Calculated properties

At the r²SCAN+SOC level, trigonal ordered Cd0.5Hg0.5S0.5Te0.5 (space group P3m1, #156) (ε_[0001] = +0.5%, uniaxial) shows a volume per atom of 30.4 A^3/atom.

At the DFT (r2SCAN) level, orthorhombic ordered ZnS0.5Se0.5 (space group Pmn21, #31) shows a static dielectric constant κ of 8.9.

According to DFT (PBE), orthorhombic chromium rhenium boride (CrRe11B4) (space group Amm2, #38) has a unit-cell edge length a of 14.54 Å, a lattice parameter b of 2.904 Å and a cell parameter along the c axis of 9.358 Å.

According to DFT (PBE), double perovskite Cl6Cs2LaNa has a calculated smallest direct gap of 4.720 eV.

At the PW91 level, alpha-P4Ru (space group P21/c, #14) (remark: doubtful: it includes the strain energy of another functional's geometry) shows a ΔHf of -0.45 eV/atom.

At the DFT (PBEsol) level, thortveitite-type As2Cd2O7 shows a volume per atom of 13.9 A^3/atom. When it is measured, the volume is 13.55 Å³/atom (293 K, diffraction).

According to DFT (PBEsol), tetragonal Zr2Au2In intermetallic (space group P4/mbm, #127) (same cell size and shape as Zr2Ni2In) has an average nearest-neighbor distance ⟨dNN⟩ of 2.631 Å and an average Au-site bond length (9 nearest neighbors) of 2.697 Å.

At the PET-OMat-S (machine-learned potential) level, orthorhombic cobalt nickel silicide (Co4NiSi10) (space group Immm, #71) (+5.4% [100]/[001] shear strain) shows an energy relative to the unstrained structure of 5.523 meV/atom and a stress in shear of 2.545 GPa.

At the GW (G0W0 from PBE) level, trigonal lutetium fluoride (LuF3) (space group P-3m1, #164) (remark: doubtful) shows a calculated smallest direct gap of 7.683 eV.

At the DFT (PBEsol) level, ZrTaNb4N6 (space group P3m1) (-1.5% biaxial strain in the (0001) plane) shows a strain along the (0001) plane normal of 0.781 %.

At the DFT (PBEsol) level, rhombohedral CoNi2Cu2 intermetallic (space group R3m, #160) (+1.5% (0001) biaxial strain) shows an electronic DOS in a window of about ±0.2 eV centered on the Fermi energy of 0.992 states/eV per atom, a spin polarisation of the electronic states near the Fermi level of -52.73 %, a largest on-site spin moment of 1.674 μ_B, an energy relative to the unstrained structure of 6.063 meV/atom and a ⟨σ∥⟩ (tension positive) of 5.790 GPa.

At the DFT (PBE) level, monoclinic barium titanium oxide (Ba3Ti3O8) (space group C2/m, #12) (ε_[100] = +1%, uniaxial) shows a unit-cell edge length a of 10.19 Å, a lattice parameter b of 5.670 Å, a cell parameter along the c axis of 7.015 Å, a density of 5.604 g/cc, an average nearest-neighbor distance ⟨dNN⟩ of 2.154 Å and a minimum distance from O to its nearest neighbors of 1.899 Å.

According to hybrid DFT (HSE06), eskolaite (Cr2O3) (ε_[11-20] = +2.25%, uniaxial) has a calculated band-gap energy of 4.45 eV. When unstrained Cr2O3 (R-3c) is measured, the band gap is 3.4 eV.

According to DFT (LDA), tetragonal strontium hafnium niobium oxide (Sr2HfNbO6) (space group P4/mmm, #123) has a unit-cell edge length a of 5.695 Å, a cell parameter along the c axis of 4.025 Å, a density of 6.902 g/cc, an average nearest-neighbor distance ⟨dNN⟩ of 2.168 Å, a minimum distance from Sr to its nearest neighbors of 2.847 Å and a longest Sr bond length in the first coordination shell of 2.848 Å.

According to DFT (PBEsol), Mg2HgIn2Si (space group Pm) has a ΔHf of -0.03 eV/atom.

At the DFT (PBE) level, monoclinic Co3Pd2Ni3 intermetallic (space group Pm, #6) (+2% (001) biaxial strain) shows an electronic DOS in a window of about ±0.2 eV centered on the Fermi energy of 1.319 states/eV per atom, a spin polarisation of the electronic states near the Fermi level of -76.48 %, a largest on-site spin moment of 1.874 μ_B, an energy relative to the unstrained structure of 9.472 meV/atom and a ⟨σ∥⟩ (tension positive) of 6.026 GPa.

At the PBEsol+D3(BJ) level, K2SnAs2 (space group Ibam) (remark: doubtful: it includes the strain energy of another functional's geometry) shows a ΔHf of -0.38 eV/atom.

According to TPSS, monoclinic lithium manganese fluoride (Li2MnF5) (space group C2/c, #15) (ε_[010] = -1%, uniaxial) (remark: not the ground state) has a largest on-site spin moment of 3.187 μ_B.

According to DFT (PBE), monoclinic Pb2Se4Si (space group P21/c, #14) (ε_[001] = +3%, uniaxial) has an energy relative to the unstrained structure of 1.320 meV/atom and a uniaxial stress (tension positive) of 0.470 GPa.

According to SevenNet-l3i5 (machine-learned potential), monoclinic BNaO2 (space group P21/c, #14) has a volume per atom of 13.6 A^3/atom. When BNaO2 (R-3c) is measured, the volume is 11.08 Å³/atom (diffraction).

According to WC, orthorhombic tantalum hafnium tungsten nitride (TaHfW2N4) (space group Pmm2, #25) (Pmm2 configuration, 22% heteroatomic pairs) has an electronic DOS in a window of about ±0.4 eV centered on the Fermi energy of 0.273 states/eV per atom.

According to PBE+D3(BJ), MoAsF (space group R3m) (+0.75% uniaxial strain along [1-100]) has an energy relative to the unstrained structure of 0.420 meV/atom and a uniaxial stress (tension positive) of 1.304 GPa.

At the PET-OMat-S (machine-learned potential) level, monoclinic zirconium titanium platinum silicide (ZrTi6PtSi8) (space group Pm, #6) shows a volume per atom of 15.3 A^3/atom.

At the SevenNet-0 (machine-learned potential) level, tetragonal PdNiIn intermetallic (space group P4/nmm, #129) shows a softest optical mode frequency at q = 0 (negative if unstable) of 30.51 cm^-1.